[DFT-r2SCAN] monoclinic ZnTiZrN (P2/m): formation energy from the elements = -1.05 eV atom⁻¹
[DFT-PBEsol] orthorhombic Ca2AsF (Pmmn): lowest zone-centre optic mode frequency (negative when imaginary) = 78.63 cm⁻¹
[PET-OMAD-S (machine-learned potential)] pyrite-type GeN2 (Pa-3): polycrystalline longitudinal elastic wave velocity vl = 9.120 km/s, polycrystalline shear wave velocity = 5.972 km/s, Debye temperature (elastic) = 952.3 K
[TASK] Cd3HgS3Te (R3m): me* = 0.15 m_0
[DFT-r2SCAN] Ga3BNP3 (Cm): lowest zone-centre optic mode frequency (negative when imaginary) = 89.84 cm⁻¹
[PET-OMAD-S (machine-learned potential)] fluorite CdF2 (Fm-3m): polycrystalline longitudinal elastic wave velocity vl = 4.748 km/s, polycrystalline shear wave velocity = 2.111 km/s, Debye temperature (elastic) = 301.2 K; vs experiment: longitudinal speed of sound = 4.829 km/s (fluorite, 295 K, Hill average of single-crystal constants, ultrasonic pulse), transverse speed of sound = 2.274 km/s (fluorite, 295 K, Hill average of single-crystal constants, ultrasonic pulse), Debye temperature = 328 K
[r²SCAN+D3(BJ)-ATM] HfTi2SiC4 (P3m1), -0.8% biaxial strain in the (0001) plane: elastic strain energy = 1.432 meV/atom, ⟨σ∥⟩ (tension positive) = -2.233 GPa
[DFT-r2SCAN] rhombohedral Mg2YSbO6 (R3), on the lattice of YCd2SbO6: mean nearest-neighbour (NN) spacing = 2.094 Å, average distance from the Mg site to its 3 nearest neighbors = 2.173 Å
[PET-OMAD-S (machine-learned potential)] cubic Y3MgN (Pm-3m), -1.5% biaxial strain in the (001) plane: lowest zone-centre optic mode frequency (negative when imaginary) = 121.6 cm⁻¹
[DFT-PBEsol] CsAu (Fm-3m): atomic volume = 44.9 A^3/atom; vs experiment: CsAu (Pm-3m): volume = 38.71 Å³/atom (diffraction)
[DFT-r2SCAN] trigonal CaRbSbBr6 (P312): atomic volume = 39.5 A^3/atom
[DFT-PBEsol] In4SiGeS2Te4 (Amm2), at 0.5 GPa: mean density of states in a window of roughly ±0.4 eV centred on EF = 0.394 states/eV per atom
[DFT-PBEsol] rhombohedral AlIn7P8 (R3m): bulk modulus B = 69 GPa
[DFT-r2SCAN] Al5PAsSb3 (Imm2), at 1 GPa (remark: doubtful): average electronic part of the relative permittivity = 9.350, orientationally averaged refractive index in the long-wavelength limit = 3.058
[DFT-r2SCAN] tetragonal Ru3GeSi2 (P4/mmm): mean density of states in a window of roughly ±0.2 eV centred on EF = 0.127 states/eV per atom, unscreened plasma energy averaged over polarisation directions = 5.807 eV, in-plane Drude plasma frequency = 5.949 eV, ħω_p,c = 5.514 eV, directionally averaged resistivity–mean free path product = 16.07 10⁻¹⁶ Ω m², resistivity–mean free path product in the basal plane = 15.42 10⁻¹⁶ Ω m²
[RPA@r²SCAN] orthorhombic Pb2Se3S (Fmm2): formation energy from the elements = -0.43 eV atom⁻¹
[WC] hexagonal SnCu3 (P63/mmc), +2% biaxial strain in the (0001) plane: mean density of states in a window of roughly ±0.2 eV centred on EF = 0.287 states/eV per atom
[CAM-B3LYP] orthorhombic GeSi3 (Pmma), +1% uniaxial strain along [100]: calculated lowest direct band-gap energy E_dir = 3.722 eV
[DFT-PBEsol] CsCoSe2 (C2/m): highest Γ-point phonon frequency of the simulation cell = 261.3 cm⁻¹
[HSE03] orthorhombic Al5Nb (Amm2): lowest zone-centre optic mode frequency (negative when imaginary) = 103.8 cm⁻¹
[PET-OMat-S (machine-learned potential)] rhombohedral ReCaF6 (R-3) (remark: without LO-TO splitting): top zone-centre optical mode = 637 cm⁻¹
[r²SCAN+rVV10] HfSSe (C2/m): atomic volume = 24.6 A^3/atom
[BEEF-vdW] tetragonal Au2RhHf (P4/mmm): C13 = 141.5 GPa, C33 = 196.3 GPa, C44 = 61.08 GPa, isotropic Poisson ratio (VRH) = 0.380, polycrystalline longitudinal elastic wave velocity vl = 3.693 km/s, polycrystalline shear wave velocity = 1.626 km/s
[DFT-PBEsol] cubic Li3Zn (Pm-3m), on the lattice of ZnAg3 (remark: without LO-TO splitting): top zone-centre optical mode = 412 cm⁻¹